C6H4Br2S3 (P21/c): theory against experiment

Volume
- calculated, r2SCAN+rVV10: 15.13 Å³/atom
- expt.: 15.50 Å³/atom (120 K, diffraction)